Calculated properties

alpha′-CoFe; GGA-PBEsol; ρ: 8.591 g/cc; average nearest-neighbour interatomic distance: 2.433 angstrom; cell parameter a: 2.810 angstrom; shortest Co nearest-neighbor distance: 2.433 angstrom [expt.: density 8.2 g/cm³ (wairauite), a = 2.86 Å (wairauite)]
Na2TiMoO6 [R3, No. 146], -3% biaxial strain in the (0001) plane; LDA; calculated energy gap: 1.87 eV
bismuth monophosphide [P6_3mc, No. 186]; r²SCAN; calculated lowest direct band-gap energy E_dir: 1.242 eV
SrHf5 [P2/m, No. 10], +0.75% uniaxial strain along [010]; r²SCAN; cell parameter a: 6.105 angstrom; unit-cell edge length b: 3.203 angstrom; length of lattice vector c: 7.806 angstrom; ρ: 10.72 g/cc; average nearest-neighbour interatomic distance: 3.060 angstrom; smallest first-neighbour distance of strontium: 3.203 angstrom
Al4C2Ge [R3m, No. 160], at 1.5 GPa; GGA-PBE; cell parameter a: 3.216 angstrom; length of lattice vector c: 33.70 angstrom; ρ: 3.377 g/cc; average nearest-neighbour interatomic distance: 2.128 angstrom; smallest first-neighbour distance of carbon: 1.884 angstrom; distance from carbon to the furthest atom in its first coordination sphere: 2.129 angstrom
MgHgF4 [Cmmm]; GGA-PBE (remark: without LO-TO splitting); ω_max(Γ): 456 cm⁻¹
WO3 [P4/nmm]; PET-OMAD-S (machine-learned potential); G_VRH: 94.71 GPa; VRH Young's modulus: 240.2 GPa; elastic modulus C11: 332.7 GPa; elastic modulus C12: 194.9 GPa; elastic modulus C13: 92.58 GPa; elastic modulus C33: 213.8 GPa
Cu2AlSb [Pmn2_1, No. 31], +1.5% uniaxial strain along [001]; GGA-PBE; DOS near E_F (about ±0.2 eV): 0.325 states/eV per atom; strain-induced change in total energy: 1.217 meV per atom; uniaxial stress (tension positive): 1.417 GPa
hafnium zirconate [P-4m2, No. 115]; WC; volume: 11.0 Å³ per atom
tricesium arsenide [Fm-3m, No. 225], at 2 GPa; SevenNet-l3i5 (machine-learned potential); G_VRH: 6.85 GPa; VRH Young's modulus: 18.72 GPa; elastic modulus C11: 26.96 GPa; elastic modulus C12: 21.67 GPa; elastic modulus C44: 12.67 GPa; Poisson's ratio ν_H in the Hill approximation: 0.367
CuPt-ordered GaAlAs2, -4.5% uniaxial strain along [0001], other dimensions held; GLLB-SC; calculated energy gap: 1.14 eV
AlBN2 [Cm, No. 8], +1.5% uniaxial strain along [010]; GGA-PBEsol; cell parameter a: 11.25 angstrom; unit-cell edge length b: 2.707 angstrom; length of lattice vector c: 4.889 angstrom; ρ: 3.132 g/cc; average nearest-neighbour interatomic distance: 1.592 angstrom; smallest first-neighbour distance of aluminum: 1.859 angstrom
aluminum(III) oxide [Pna2_1, No. 33]; r²SCAN; volume: 9.0 Å³ per atom [expt.: volume 8.97 Å³/atom (diffraction)]
body-centered cubic strontium; WC; DOS near E_F (about ±0.2 eV): 1.245 states/eV per atom; average Fermi velocity: 2.713 10⁵ m/s
NbW2Mo [Pmmm, No. 47]; GGA-PBEsol; cell parameter a: 3.173 angstrom; unit-cell edge length b: 4.474 angstrom; length of lattice vector c: 4.504 angstrom; ρ: 14.45 g/cc; average nearest-neighbour interatomic distance: 2.743 angstrom; smallest first-neighbour distance of tungsten: 2.743 angstrom
disodium molybdate [Fd-3m, No. 227], -1% biaxial strain in the (001) plane; SCAN; calculated energy gap: 4.83 eV [expt.: unstrained Na2MoO4 (Fd-3m): optical gap 4.57 eV (absorption edge from [F(R)hv]^2 plot, UV-Vis diffuse reflectance)]
Ti3Co3GeSi2 [P-6, No. 174]; SevenNet-0 (machine-learned potential); elastic modulus C44: 66.68 GPa
pyrite-type ruthenium(IV) sulfide [Pa-3, No. 205], started as P1; B3LYP; calculated energy gap: 2.20 eV [expt.: band gap 1.4 eV (laurite, approximate value)]
CuSc2Al3O8 [P1]; GGA-PBEsol; average electron effective mass: 0.50 mₑ
NbZrCN [P4/mmm], -1% uniaxial strain along [100]; GGA-PBEsol; volume: 11.3 Å³ per atom
Ti3N2O3 [Cm, No. 8], +1% biaxial strain in the (010) plane; GGA-PBE; calculated lowest direct band-gap energy E_dir: 1.692 eV
tau-Ti2Co21B6; GGA-PBE; volume: 9.8 Å³ per atom
TiMnO4 [Cmmm, No. 65]; SevenNet-0 (machine-learned potential); bulk elastic modulus: 189 GPa
PdNi3 [Cmmm, No. 65]; GGA-PBE; aggregate compressional wave velocity V_P: 5.518 km s⁻¹; shear sound speed (polycrystalline): 2.916 km s⁻¹; Debye temperature from elastic constants: 422.1 K
CdMnSe2 [Cm, No. 8], +0.8% biaxial strain in the (010) plane; LDA; magnetization M: 0.00 μ_B/atom
SiC [P63/mmc]; TASK; calculated energy gap: 1.34 eV [expt.: SiC (4H, P63mc): band gap 3.2 eV (indirect)]
CuAu-ordered InGaP2 [P-4m2, No. 115]; HSE; calculated lowest direct band-gap energy E_dir: 1.613 eV [expt.: InGaP2 (alloy, F-43m): band gap 1.9 eV (295 K)]
VW4Si10 [I4/mmm, No. 139], +2% biaxial strain in the (100) plane, other dimensions held; PET-OMAD-S (machine-learned potential); strain-induced change in total energy: 16.43 meV per atom; average in-plane stress (tensile positive): 9.514 GPa
beta-quartz germanium(IV) oxide; GGA-PBE; average electron effective mass: 0.39 mₑ
Ni4AgCuSn2 [R-3m, No. 166], +0.75% uniaxial strain along [0001]; GGA-PBE; DOS near E_F (about ±0.2 eV): 0.587 states/eV per atom; strain-induced change in total energy: 0.502 meV per atom; uniaxial stress (tension positive): 1.476 GPa
ZrHfN2 [P4/mmm, No. 123], on the lattice of ZrTiN2; GGA-PBEsol; Debye temperature from elastic constants: 632.1 K
Co2PtPd [Cmmm, No. 65]; EAM (force field); frequency of the lowest Γ-point optical mode (negative values denote imaginary frequencies): 58.66 cm⁻¹